mBJ predicts that ordered Sc0.5In0.5N in No. 166 (P = 4 GPa) has a computed energy band gap of 2.82 eV.

r²SCAN0 predicts that Ca2AuN in R-3m has a computed energy band gap of 2.31 eV.

HSE06 predicts that Pb2IrO3 in No. 71 has a computed energy band gap of 0.00 eV.

HSE06 predicts that Li2ScBiTe4 in No. 10 (same cell size and shape as Li2YBiTe4) has a computed energy band gap of 1.78 eV.

PBEsol gives BSb in F-43m a computed energy band gap of 0.65 eV.

EV93 predicts that RbNaTe in No. 129 has a computed energy band gap of 2.61 eV.

r²SCAN+rVV10 predicts that MnSnS4 in No. 10 (sheared by +1.5% between the [010] and [001] axes) has a computed energy band gap of 0.00 eV.

HSE06 gives ScTiPt2 in P4/mmm a computed energy band gap of 0.00 eV.

MGGAC gives ordered Ge0.125Si0.875 in No. 115 a computed energy band gap of 1.19 eV.

HSE06 gives Ti3Co in No. 194 (same cell size and shape as Ti3Ga) a computed energy band gap of 0.00 eV. In experiments on unstrained Ti3Co (phase not stated), the band gap is 0 eV (a metal, no gap).

HSEsol gives PtGe4S2Se3 in R3m a computed energy band gap of 0.00 eV.

HISS predicts that NaLi5O6 in No. 8 has a computed energy band gap of 6.07 eV.

HSE06 gives NbCr3 in No. 71 (same cell size and shape as VCr3) a computed energy band gap of 0.00 eV.

r²SCAN+rVV10 predicts that Pb4Te2Br3Cl in No. 8 has a computed energy band gap of 2.02 eV.

revTPSS predicts that barium hexafluorostannate in No. 225 has a computed energy band gap of 5.95 eV.

HISS gives SrPtBi2 in No. 65 a computed energy band gap of 0.00 eV.

vdW-DF2 gives Sr2PdSe in No. 166 (same cell size and shape as Ba2PdSe) a computed energy band gap of 0.77 eV.

DD-RSH-CAM gives NBrCl in P-1 a computed energy band gap of 4.39 eV.

PBEsol predicts that La2Cu4Zn2GaSn in No. 21 has a computed energy band gap of 0.00 eV.

EV93 predicts that CN in Pnnm (+0.8% biaxial strain in the (010) plane) has a computed energy band gap of 3.76 eV.

HSE06 predicts that MoPAs in No. 36 ((001) in-plane biaxial strain of -0.75%) has a computed energy band gap of 0.00 eV.

LDA predicts that KNO3 in Pmmn has a computed energy band gap of 3.02 eV.

HSEsol predicts that CsScSe2 in No. 15 has a computed energy band gap of 2.91 eV.

r²SCAN+SOC predicts that Y3InN in Pm-3m (+2.25% biaxial strain in the (001) plane, other dimensions held) has a computed energy band gap of 0.00 eV.

MS1 predicts that MgZn2O3 in I-4m2 (+2% biaxial strain in the (001) plane, other dimensions held) has a computed energy band gap of 1.66 eV. In the lab, MgZn2O3 (alloy, P63mc) shows a band gap of 3.99 eV (film, optical transmission).

r2SCAN predicts that GeSiO4 in I-4 has a computed energy band gap of 5.59 eV.

HSE06 predicts that AuInPd2 in P4mm has a computed energy band gap of 0.00 eV.

HSE06 gives AlBAs2 in No. 115 ((001) in-plane biaxial strain of -0.75%) a computed energy band gap of 1.16 eV.

HISS predicts that beryllium selenide in No. 129 (uniaxial strain ε = +1% along [100]) has a computed energy band gap of 3.89 eV. As measured, unstrained BeSe (F-43m) has a band gap of 4.2 eV.

HSE06 predicts that V7W in No. 139 has a computed energy band gap of 0.00 eV.

LDA gives BaMgGa3 in No. 22 a computed energy band gap of 0.00 eV.

PBEsol gives Ru2PtCuAl2 in No. 5 a computed energy band gap of 0.00 eV.